Within CHGNet 0.3.0 (machine-learned potential), Ba<sub>2</sub>MnVO<sub>6</sub> (space group Pmm2) (+3% isotropic strain within the (001) plane) is found to have a cell volume per atom of 13.8 Å^3/atom.

Experimentally, unstrained Li3Hg (Fm-3m) has a volume of 17.65 Å³/atom (diffraction). Within MACE-MPA-0 (machine-learned potential), Li<sub>3</sub>Hg (space group Fm-3m) (+0.8% isotropic strain within the (110) plane) is found to have a cell volume per atom of 17.9 Å^3/atom.

LiAg<sub>7</sub> (space group Fm-3m) (uniaxial strain ε = +0.8% along [110]) was studied in LDA, where its density equals 10.01 g cm⁻³, its mean distance to the closest neighbouring atom equals 2.812 angstrom, its minimum distance from Ag to its nearest neighbors equals 2.812 angstrom, its longest Ag–X distance (X = first-shell neighbor) equals 2.837 angstrom and its mean transverse strain ε<sub>trans</sub> equals -0.267 %.

Sn3GeO4 (space group Cm) was studied in rev-vdW-DF2, where its direction-averaged hole mass m<sub>h</sub> (harmonic mean) equals 0.997 m₀.

Hf<sub>3</sub>Ni<sub>2</sub>Si<sub>3</sub> (space group Cmcm) was studied in SevenNet-0 (machine-learned potential), where its heat of formation equals -0.89 eV per atom.

LiAg<sub>3</sub> (space group Cmmm) (at the lattice parameters of AuAg<sub>3</sub>) was studied in RPBE+SOC, where its average DOS within approximately ±0.2 eV of the Fermi level equals 0.313 states/eV per atom and its average Fermi velocity equals 10.61 10⁵ m/s.

Measurements on Ga0.75In0.25N (alloy, wurtzite, P63mc) find a band gap of 2.71 eV (film, spectroscopic ellipsometry). Within PBE0@PBE, ordered Ga<sub>0.75</sub>In<sub>0.25</sub>N (space group P3m1) is found to have a calculated energy band gap of 2.47 eV.

TiTaC2 (space group R-3m) was studied in LDA (VWN), where its average DOS within approximately ±0.2 eV of the Fermi level equals 0.296 states/eV per atom and its average Fermi velocity equals 6.758 10⁵ m/s.

Within PW91, AuCuAl<sub>4</sub> (space group I422) (+2% uniaxial deformation along [001], cell otherwise fixed) is found to have an average DOS within approximately ±0.2 eV of the Fermi level of 0.350 states/eV per atom.

Within r2SCAN, CsKGe2Br6 (space group Pm) (-1% uniaxial strain along [100]) is found to have an elastic strain energy of 0.207 meV per atom and an applied uniaxial stress (σ > 0 for tension) of -0.164 GPa.

MgLa<sub>2</sub>CrO<sub>6</sub> (space group R-3) was studied in SevenNet-l3i5 (machine-learned potential), where its cell volume per atom equals 12.1 Å^3/atom.

Within GFN1-xTB (tight binding), ordered InAs<sub>0.75</sub>Sb<sub>0.25</sub> (space group Pmm2) is found to have a cell volume per atom of 29.6 Å^3/atom.

Experimentally, unstrained BN (F-43m) has a volume of 5.91 Å³/atom (diffraction). Within GFN1-xTB (tight binding), BN (space group P-6m2) (+1% isotropic strain within the (0001) plane) is found to have a cell volume per atom of 9.4 Å^3/atom.

Within PBEsol, Ba2ZrTiO6 (space group Fm-3m) (+1.5% uniaxial strain along [110]) is found to have a cell volume per atom of 13.6 Å^3/atom.

Cs<sub>2</sub>SnPbI<sub>6</sub> (space group P4/m) was studied in PET-OMat-S (machine-learned potential), where its elastic stiffness c44 equals 4.50 GPa.

Within PBE, Ag<sub>2</sub>Cu<sub>3</sub>NiSn<sub>2</sub> (space group Pm) (+3% isotropic strain within the (100) plane) (remark: doubtful) is found to have an elastic strain energy of 8.105 meV per atom.

Within PBEsol, HfWCrC3 (space group P3m1) is found to have an average DOS within approximately ±0.2 eV of the Fermi level of 0.358 states/eV per atom, a spin polarization P close to the Fermi level of 23.29 % and a maximum local spin moment of 1.679 Bohr magnetons.

B2NP (space group R3m) (Pm order with 50% unlike pairs) was studied in r2SCAN (remark: doubtful: it includes the strain energy of another functional's geometry), where its configurational energy (R3m ordering taken as zero) equals 0.007 meV per atom.

In experiments on FePd (CuAu (L1_0) type, ordered, P4/mmm), the ordered moment is 2.9 μB (for Fe, extrapolated to 0 K, neutron diffraction and magnetization). FePd (space group R-3m) was studied in PBE, where its average DOS within approximately ±0.2 eV of the Fermi level equals 0.921 states/eV per atom, its average Fermi velocity equals 3.673 10⁵ m/s, its spin polarization P close to the Fermi level equals -69.22 % and its maximum local spin moment equals 2.913 Bohr magnetons.

Within PBEsol, a 2D form of SnO<sub>2</sub> is found to have a calculated minimum vertical band gap of 3.371 eV.

Within SevenNet-0 (machine-learned potential), a 2D form of ScSbSeTe<sub>2</sub> (biaxial strain ε<sub>∥</sub> = +4%) (remark: without LO-TO splitting) is found to have a highest phonon wavenumber at q = 0 (without LO–TO splitting) of 191 cm^-1.

CuAlTi2O6 (space group R3) (-2% uniaxial strain along [1-100]) was studied in PBE, where its c-axis lattice parameter equals 13.69 angstrom, its density equals 4.694 g cm⁻³, its mean distance to the closest neighbouring atom equals 1.900 angstrom, its minimum distance from Al to its nearest neighbors equals 1.897 angstrom, its longest Al–X distance (X = first-shell neighbor) equals 2.007 angstrom and its mean transverse strain ε<sub>trans</sub> equals 0.687 %.

Within PBE+D3(BJ), a 2D form of SnCuO<sub>2</sub> (+2.4% in-plane uniaxial strain perpendicular to the shortest lattice vector) (remark: doubtful) is found to have an E<sub>vac</sub> − E<sub>F</sub> of 5.12 eV.

ordered Zr<sub>0.5</sub>Ti<sub>0.5</sub>Si (space group Pmm2) (P = 5 GPa) was studied in PBE, where its average DOS within approximately ±0.2 eV of the Fermi level equals 0.513 states/eV per atom and its average Fermi velocity equals 4.664 10⁵ m/s.